Simulation summary

* Ga$_2$P$_2$Se$_3$Te$_3$ in P2/m, no. 10: r²SCAN+D3(BJ) mean distance from the P site to its 6 nearest neighbours 2.678 Å
* HfSe$_6$SnZr in R-3, no. 148: rev-vdW-DF2 volume 25.7 Å³ per atom
* Cd2Al2Se3Te2 in P-3m1, on the lattice of Mg2Al2Se3Te2: HSE06+D3 calculated smallest direct gap 1.815 eV
* Na$_2$P$_2$Th in P-3m1, no. 164: DFT-HSE06 lattice constant a 4.366 Å, lattice constant c 7.401 Å, density 4.621 g/cm³, mean distance to the nearest neighbour 2.851 Å
* Sb2AsTe in R-3m, on the lattice of Bi2AsTe: DFT (LDA) (remark: doubtful) density of states within about 0.2 eV of the Fermi level 0.650 states/eV per atom, mean Fermi velocity 9.194 10⁵ m/s
* PdIn5 in P4/mmm, -1.5% uniaxial strain along [110]: OFR2 calculated band gap 0.00 eV
* Al$_3$In$_2$N$_3$P$_2$ in R3m, no. 160: MS0 volume 16.0 Å³ per atom
* N$_5$Sc$_4$Y in R-3m, no. 166: DFT-r2SCAN volume 12.1 Å³ per atom
* CuF$_8$Mg$_2$Sr in Cmmm, no. 65: MACE-MPA-0 (machine-learned potential) bulk modulus 65 GPa
* CdHg$_7$Te$_8$ in C2/m, no. 12: DFT-PBEsol volume 27.2 Å³ per atom
* IrCo8 in I4/mmm: PET-OMat-S (machine-learned potential) bulk modulus 165 GPa
* O$_6$Pb$_2$RuTa in P4/mmm, no. 123, at 15 GPa: TM density of states within about 0.2 eV of the Fermi level 0.246 states/eV per atom, spin polarisation near the Fermi level -60.23 %, largest spin moment on one atom 0.737 μB
* Li4IrAuIn2 in P-6m2, on the lattice of Mg4IrAuIn2: DFT-r2SCAN mean distance to the nearest neighbour 2.712 Å, mean distance from the Li site to its 11 nearest neighbours 3.010 Å
* Cd$_2$Gd in Fd-3m, no. 227: DFT-PBEsol density 9.010 g/cm³, mean distance to the nearest neighbour 3.088 Å, lattice constant a 8.259 Å, mean distance from the Cd site to its 6 nearest neighbours 2.920 Å
* BaSrCa4P4 in C2/m: DFT-HSE06 calculated band gap 2.26 eV
* Ge$_4$NiPd$_2$Pt in Pm, no. 6, +1.5% uniaxial strain along [001]: DFT-HSE06 calculated band gap 0.00 eV
* Pb$_4$Se$_3$SnTe$_2$ in R3m, no. 160, +0.75% biaxial strain in the (11-20) plane: DFT-PBEsol energy relative to the unstrained cell 0.957 meV/atom, mean in-plane stress, positive in tension 0.694 GPa
* O$_4$TaY in P-4m2, no. 115: DFT-PBEsol hole mass (harmonic mean over directions) 1.330 m_e
* Cu$_2$S$_4$SnZn in Aem2, no. 39: SevenNet-l3i5 (machine-learned potential) volume 20.7 Å³ per atom [measured: Cu2S4SnZn (I-4): volume = 20.02 Å³/atom (293 K, diffraction)]
* BiKO$_6$Zr$_2$ in R3, no. 146: DSH calculated smallest direct gap 5.837 eV, median energy of the optical transitions 9.203 eV
* MnS in P6$_3$mc, no. 186, on the lattice of MgS: DFT-PBEsol net moment 2.49 μB per atom
* InLa$_2$Pt$_4$Si$_3$ in P-4m2, no. 115, +2% biaxial strain in the (001) plane: DFT-PBEsol volume 19.2 Å³ per atom
* coesite (O$_2$Si): DFT-HSE06 volume 11.6 Å³ per atom [measured: volume = 12.71 Å³/atom (diffraction)]
* S$_2$Se$_2$SnZn$_3$ in Cmm2, no. 35: MACE-MPA-0 (machine-learned potential) shear modulus (Hill average) 10.03 GPa, Young's modulus (Hill average) 27.75 GPa, Poisson's ratio (Hill average) 0.383, longitudinal speed of sound in a polycrystal 3.388 km/s, transverse speed of sound in a polycrystal 1.474 km/s, elastic Debye temperature 171.5 K